Computed values

Task: estimate the HSEsol result for orthorhombic Zn2CdS3 (space group Cmc21, no. 36).
Answer: calculated Eg 2.68 eV

Task: estimate the r2SCAN meta-GGA result for the (11-20) face of trigonal Si2GeSn (space group P3m1, no. 156) (6.2 Å layer with hydrogen surface passivation).
Answer: calculated Eg 2.06 eV

Q: What does GGA-PBEsol give for a freestanding sheet of GeS?
A: The IP is 4.54 eV.

Task: estimate the GGA-PBEsol result for the (110) surface of RuNiGe2 (space group P4/mmm) (8.6 Å film).
Answer: near-Fermi-level density of states (DOS, window half-width ≈ 0.2 eV) 0.654 states/eV per atom

Task: estimate the r2SCAN meta-GGA result for monoclinic HfTiTa2Si8 (space group Pm, no. 6).
Answer: a 7.136 Å, unit-cell edge length b 3.585 Å and c 7.262 Å

Task: estimate the DFT-LDA result for monoclinic TaWMoAsP2 (space group Cm, no. 8).
Answer: avg. distance from P to its 6 NNs 2.476 Å and avg. distance from As to its 6 NNs 2.518 Å

Q: What does PBE+D3 give for monoclinic Zn2SnSiN4 (space group Pc, no. 7)?
A: The volume per atom is 12.1 Å^3/atom.

Task: estimate the HSE06@PBE result for a neutral Hf-on-Sn antisite in tetragonal Hf2SnSiO8 (space group I-4m2, no. 119) (supercell size: 48 atoms).
Answer: calculated largest eigenvalue gap in the neighborhood of the Fermi level 5.479 eV and calculated ε(lowest unoccupied) − ε(highest occupied) 5.479 eV

Q: What does GGA-PBE give for D019 LaAl3?
A: The calculated Eg is 0.00 eV.

Task: estimate the PBE+D3(BJ) result for Ga at the In position (site 2 of 2) in 3R-InSe (1 out of 14).
Answer: a 4.002 Å, c 24.92 Å, average of the 4 shortest interatomic distances from the doping site 2.531 Å and relative change in volume per atom -1.110 %

Q: What does GGA-PBEsol give for the neutral Br vacancy in hexagonal CsLuAsBr (space group P-6m2, no. 187) (supercell size: 32 atoms) (remark: doubtful: the moment doesn't fit the electron count, so bands are partly filled on this k-mesh)?
A: The calculated largest eigenvalue gap in the neighborhood of the Fermi level is 0.275 eV and the calculated ε(lowest unoccupied) − ε(highest occupied) is 0.000 eV.

Q: What does GGA-PBE give for the (110) face of B2 NiAl (space group Pm-3m, no. 221) (film thickness 8.2 Å)?
A: The surface energy γ is 1.58 J/m^2.

Task: estimate the DFT-LDA result for neutral H in an interstitial position in zinc-blende SiGe (space group F-43m, no. 216) (supercell size: 32 atoms).
Answer: maximum host-atom displacement Δr_max 0.494 Å

Task: estimate the HSE06@PBE result for HfZrO4 (space group P21/m).
Answer: calculated direct band gap 6.308 eV

Task: estimate the HSE06@PBE result for K2LiAgS2 (space group P-4m2).
Answer: calculated largest eigenvalue gap in the neighborhood of the Fermi level 2.443 eV and calculated ε(lowest unoccupied) − ε(highest occupied) 2.443 eV

Task: estimate the HSE06@PBE result for the (11-20) surface of GaBP2 (space group P3m1) (7.0 Å film).
Answer: IP 5.55 eV

Task: estimate the PBE+D3(BJ) result for a neutral Ti-on-P antisite in trigonal TiPBr (space group P3m1, no. 156) (supercell size: 27 atoms) (remark: doubtful).
Answer: total magnetic moment per cell 0.406 μ_B and largest on-site spin moment 0.100 μ_B

Task: estimate the MACE-MPA-0+D3(BJ) (machine-learned potential) result for the (11-20) face of rhombohedral ZnGeN2 (space group R3m, no. 160) (film thickness 8.0 Å).
Answer: surface energy γ 1.43 J/m^2

Q: What does DFT-LDA give for LaGe2NbO8 (space group I-4m2)?
A: The formation energy per atom is -2.55 eV/atom.

Task: estimate the PBE+D3(BJ) result for Sb substituting for W in W2MoNbS8 (space group P-6m2) (1 in 6).
Answer: ΔE_sub 4.93 eV

Task: estimate the PET-OMat-S (machine-learned potential) result for monoclinic Pb2SnSeTe2 (space group Cm, no. 8).
Answer: volume per atom 33.0 Å^3/atom

Task: estimate the r2SCAN meta-GGA result for Ge at the Si position in tetragonal Co3NiSi8 (space group I4/mmm, no. 139) (with 12.5% germanium) (remark: doubtful).
Answer: near-Fermi-level density of states (DOS, window half-width ≈ 0.4 eV) 0.245 states/eV per atom

Task: estimate the GGA-PBEsol result for the (101) surface of tetragonal BaFe2As2 (space group I4/mmm) (7.5 Å film) (remark: doubtful: a missing or small moment may come from starting with too little spin, or none).
Answer: work function φ 3.17 eV
Measurements on BaFe2As2 (122-type iron arsenide, I4/mmm) find a work function of 1.8 eV ((001) face, photoemission spectroscopy).

Q: What does PET-MAD-S 1.6 (machine-learned potential) give for the (110) face of monoclinic WP2 (space group C2/m, no. 12) (film thickness 8.7 Å)?
A: The surface energy γ is 1.44 J/m^2.